Simulation summary

hexagonal MnTe (manganese telluride) in P6_3/mmc, under 3 GPa pressure by r2SCAN => density of states within about 0.2 eV of the Fermi energy 0.441 states/eV per atom, mean carrier speed at the Fermi energy 5.719 10⁵ m/s, spin polarization ratio near the Fermi energy 29.58 %, maximum local spin moment 4.102 μB [lab value: MnTe (hexagonal NiAs type, P63/mmc) at ambient pressure: ordered moment 4.8 μB (for Mn, neutron diffraction)]
TiWRu3Ni3 in Pmm2, +4.5% biaxial strain in the (100) plane, other dimensions held by PBE => density of states within about 0.2 eV of the Fermi energy 1.086 states/eV per atom, ΔE vs. the undeformed cell 73.33 meV atom⁻¹, average in-plane stress (tensile positive) 17.99 GPa
A15-type V3Ge by r2SCAN (remark: doubtful: the average over energy may be far from the value at the Fermi level itself, and can even change the other way) => density of states within about 0.2 eV of the Fermi energy 1.407 states/eV per atom
orthorhombic PdAl in Pnma by AM05 => density of states within about 0.2 eV of the Fermi energy 0.267 states/eV per atom
rock-salt TiC in Fm-3m, at 2.5 GPa by PBEsol => density of states within about 0.2 eV of the Fermi energy 0.149 states/eV per atom, ħω_p (directional average) 3.590 eV, directionally averaged resistivity–mean free path product 23.79 10⁻¹⁶ Ω m²
tetragonal LiCu4PAs2 in P4/mmm by PBEsol => density of states within about 0.2 eV of the Fermi energy 0.509 states/eV per atom
rhombohedral TaNb2VN4 in R3m, under 1.5 GPa pressure by PBEsol => density of states within about 0.2 eV of the Fermi energy 0.597 states/eV per atom
tetragonal PdCuIn4 in I422 by PBEsol (remark: doubtful: the k-mesh, or the interpolation on it, may be too coarse) => density of states within about 0.2 eV of the Fermi energy 0.386 states/eV per atom
rhombohedral ZrSi4CGe4 in R3m by LDA => density of states within about 0.2 eV of the Fermi energy 0.459 states/eV per atom
monoclinic GaNbSe4 in P2/m, biaxially strained by -0.8% in the (100) plane by PBE+D3(BJ) => density of states within about 0.2 eV of the Fermi energy 0.332 states/eV per atom, ΔE vs. the undeformed cell 0.791 meV atom⁻¹, average in-plane stress (tensile positive) -0.770 GPa
orthorhombic VIrSi2 in Pmc2_1, biaxially strained by -2% in the (001) plane by PBEsol => density of states within about 0.2 eV of the Fermi energy 0.545 states/eV per atom, ΔE vs. the undeformed cell 9.266 meV atom⁻¹, average in-plane stress (tensile positive) -5.383 GPa
rhombohedral NiAu in R-3m by revPBE => density of states within about 0.2 eV of the Fermi energy 1.268 states/eV per atom, mean carrier speed at the Fermi energy 2.936 10⁵ m/s, spin polarization ratio near the Fermi energy -68.24 %, maximum local spin moment 0.485 μB